Rh3P3I5F (P31m); HSE06+D3(BJ); volume 23.0 Å³/atom
CsKNaH2F (I4mm); DFT (LDA); volume 20.5 Å³/atom
MgCdSe2 (P-4m2); WC; volume 27.0 Å³/atom
Hf3ZrC2N2 (P-6m2); SevenNet-l3i5 (machine-learned potential); volume 12.4 Å³/atom
La4NiIn3 (Pmm2); HSE12s; volume 30.6 Å³/atom
AlB2N2P (I-4m2); vdW-DF3-opt1; volume 9.4 Å³/atom
Hf2TaSi6 (C222); AM05; volume 15.1 Å³/atom
CdTe, (111) plane strained biaxially by +1%; Stillinger-Weber (force field); volume 34.4 Å³/atom [measured: unstrained CdTe (F-43m): volume 34.01 Å³/atom (diffraction)]
AuCuGa2Te3Se (Cm); r2SCAN+SOC; volume 27.2 Å³/atom
TiIrCuGa (F-43m); DFT (LDA); volume 13.5 Å³/atom
Ba2SrRuO6 (I4/m), (001) plane strained biaxially by -0.5%; DFT (PBEsol) (remark: not the ground state); volume 15.1 Å³/atom
Ga4AlPAs4 (R3m); hybrid DFT (HSE06); volume 22.4 Å³/atom
W3Te (Pm-3n); DFT (PBEsol); volume 16.7 Å³/atom
BaSiF6 (R-3m), uniaxial strain ε = +1% along [0001]; MS0; volume 13.3 Å³/atom [measured: unstrained BaSiF6 (R-3m): volume 13.08 Å³/atom (diffraction)]
anticotunnite Li2O, (001) plane strained biaxially by +2.4%; DFT (PBEsol); volume 7.9 Å³/atom [measured: unstrained Li2O (Fm-3m): volume 8.23 Å³/atom (diffraction)]
TeSnO4 (P213); DFT (PBEsol); volume 16.9 Å³/atom
AgCd2AlTe4 (I-42m), (001) plane strained biaxially by +3%; DFT (LDA); volume 31.1 Å³/atom
zinc-blende ZnS (F-43m); DFT (r2SCAN); volume 19.5 Å³/atom [measured: volume 19.78 Å³/atom (diffraction)]
YRh2NiB (P4/mmm); MACE-MPA-0 (machine-learned potential); volume 14.3 Å³/atom
Zr2Se (P4/nmm); PET-OMAD-S (machine-learned potential); volume 20.6 Å³/atom [measured: Zr2Se (Pnnm): volume 19.91 Å³/atom (diffraction)]
MoAl (Fd-3m); r2SCAN+D3(BJ)-ATM; volume 14.8 Å³/atom
Li2MgZnSb2 (P-4m2); BEEF-vdW; volume 23.6 Å³/atom
SrAgBi (I4_1md), P = 2 GPa; DFT (PBEsol); volume 29.1 Å³/atom [measured: SrAgBi (P63/mmc) at ambient pressure: volume 29.10 Å³/atom (diffraction)]
IrCu2Al3 (Cmmm); r2SCAN+rVV10; volume 13.0 Å³/atom
ZrTi3B2S2 (P3m1); optB88-vdW; volume 14.1 Å³/atom
Nb4CN3 (Pmm2); MACE-MPA-0 (machine-learned potential); volume 11.1 Å³/atom
FePb (P6/mmm); MACE-MPA-0 (machine-learned potential); volume 20.3 Å³/atom
Hg3SSe2 (Cc); M06-SX; volume 28.3 Å³/atom
MoNiAl (Imma); SOGGA; volume 12.8 Å³/atom
Ag2GeS3 (Cc), (010) plane strained biaxially by +0.5%; PET-OMAD-S (machine-learned potential); volume 21.6 Å³/atom [measured: unstrained Ag2GeS3 (Cmc21): volume 22.06 Å³/atom (diffraction)]
Nb3V3AlSn (R3); optB86b-vdW; volume 16.3 Å³/atom
Pt2Te (P63/mmc); PET-OMat-S (machine-learned potential); volume 19.9 Å³/atom